Simulation summary

Compound, Space group, System, experiment, Method, Remark, Result
FePtNi, "P3m1, #156", -, -, GGA-PBEsol, -, bulk modulus 230 GPa
ZrMo2O8, P-3m1, "sheet, 1 layer", -, PBE0@PBE, -, calculated band gap 5.8 eV
MnFeSeTe, "Pmm2, #25", "2D sheet, 1 layer", -, PBE+D3(BJ), -, energy of formation -0.1 eV/atom
As2Te3, "C2/m, #12", "2D sheet, 4 layers", -, r2SCAN+D3(BJ), -, ionization energy 4.8 eV
Ba2LaTaO6 (010) surface, "C2/m, #12", 6.1 Å film, -, GGA-PBE, -, calculated band gap 2.1 eV
Rb5CuSe3, "P31m, #157", "point defect Te_Se, 1 in 9", -, r2SCAN meta-GGA, -, calculated widest gap near the Fermi level 0.647 eV; calculated gap between filled and empty levels 0.647 eV
ordered Mg0.4Zn0.6S, "Cm, #8", "neutral point defect Mg_Zn (site 3 of 3), 30-atom cell, from the pure elements", -, DFT-LDA, doubtful: it includes the strain energy of another functional's geometry, defect formation energy -1.3 eV
TaMoCo6, P-6m2, "Ni substituting for Co (site 2 of 2), 1 in 18", -, PW91, -, density of states within about 0.4 eV of the Fermi level 0.947 states/eV per atom; spin polarisation near the Fermi level -0.20 %; net spin moment of the cell 0.218 μB; largest spin moment on one atom 0.019 μB
TaMoS2Se2, "P3m1, #156", "point defect Bi_Se (next to 3 Mo), 1 in 8", -, rVV10, -, substitution energy 1.9 eV
Hf2ZrS6, -, "neutral S vacancy (next to 2 Hf and 1 Zr) in a sheet, 27-atom cell", -, GGA-PBE, -, work function 5.0 eV
WMo2Si6 (001) surface, "C222, #21", 6.6 Å film, -, HSE06 hybrid DFT, "doubtful: the k-mesh, or the interpolation on it, may be too coarse", work function 4.3 eV
BeZnO2, "I-42d, #122", "point defect Bi_Zn, 1 in 8", -, GGA-PBEsol, doubtful, substitution energy 4.5 eV
spinel MgGa2O4, "Fd-3m, #227", -, "a = 8.28 Å (spinel, polycrystal)", GGA-PBE, -, lattice constant a 8.457 Å
Hf3VO8, "Cm, #8", -, -, GGA-PBE, -, volume 14 Å³/atom
Re2AlB2 (110) surface, "Cmmm, #65", 5.9 Å film, -, MACE-MPA-0 (machine-learned potential), -, surface energy 2.5 J/m2
CuBiOTe, "P4/nmm, #129", -, "a = 4.038, c = 9.518 Å (tetragonal layered, XRD refinement)", GGA-PBE, -, lattice constant a 4.061 Å; lattice constant c 9.733 Å
MgSe2O5, "Pbcn, #60", "point defect In_Se, 1 in 8", -, MACE-MPA-0+D3(BJ) (machine-learned potential), -, substitution energy 0.1 eV
GaTe, "R3m, #160", "2D sheet, 1 layer", "GaTe (C2/m): band gap = 1.67 eV (nanostructure, 4 layers, room-temperature photoluminescence peak)", HSE06@PBE, -, calculated band gap 2.2 eV
SnPbSSe, -, sheet, -, HSE06 hybrid DFT, doubtful, electron affinity 2.8 eV
Be6Te5S, "Cm, #8", -, -, GGA-PBEsol, -, bulk modulus 65 GPa
In2AlP3, "P-3m1, #164", -, -, GGA-PBEsol, doubtful: it includes the strain energy of another functional's geometry, energy of formation -0.1 eV/atom
hexagonal LaCl3, -, -, "a = 7.483, c = 4.364 Å (hexagonal)", GGA-PBE, -, lattice constant a 7.596 Å; lattice constant c 4.373 Å
TaSiC2, "R3m, #160", -, -, LAK, -, density of states within about 0.4 eV of the Fermi level 0.303 states/eV per atom
pentlandite-type FeCo8S8, -, -, -, PET-OMat-S (machine-learned potential), -, energy of formation -0.4 eV/atom